Calculated properties

* CH7N7O4 (Pc), -1% (001) biaxial strain: HSE06+D3(BJ) (remark: doubtful: the cell isn't fully relaxed) cell volume per atom 9.3 A^3/atom [experiment: unstrained CH7N7O4 (Pc): volume = 9.59 Å³/atom (293 K, diffraction)]
* TlSeS (P2_1/c), external pressure of 6 GPa: rev-vdW-DF2 cell volume per atom 23.2 A^3/atom
* tin (R-3m): GFN1-xTB (tight binding) cell volume per atom 20.1 A^3/atom [experiment: Sn (I41/amd): volume = 27.06 Å³/atom (298 K, diffraction)]
* Pd7Ge2Si2 (P3m1): PET-MAD-S 1.6 (machine-learned potential) cell volume per atom 15.9 A^3/atom
* AgZnNbO4 (C2), ordered I-4 structure: PBEsol cell volume per atom 16.1 A^3/atom
* SrCrF6 (Fm-3m): r2SCAN cell volume per atom 18.9 A^3/atom [experiment: SrCrF6 (R-3m): volume = 12.52 Å³/atom (diffraction)]
* Li2SiTe3 (Imm2): MS-B86bl cell volume per atom 30.5 A^3/atom
* Rh3AgCu2Al2 (Pmmm): SevenNet-0 (machine-learned potential) cell volume per atom 13.8 A^3/atom
* Y4Au3Zn (P4/mmm), -1% (001) biaxial strain: r2SCAN cell volume per atom 22.7 A^3/atom
* Ba4AgGaO6 (Cmcm), external pressure of 20 GPa: r2SCAN cell volume per atom 15.1 A^3/atom
* Bi2Ge3S3Te3 (R3m): rVV10 cell volume per atom 28.1 A^3/atom
* ordered In2Se0.5S0.5 (R-3m), external pressure of 1 GPa: r2SCAN cell volume per atom 25.7 A^3/atom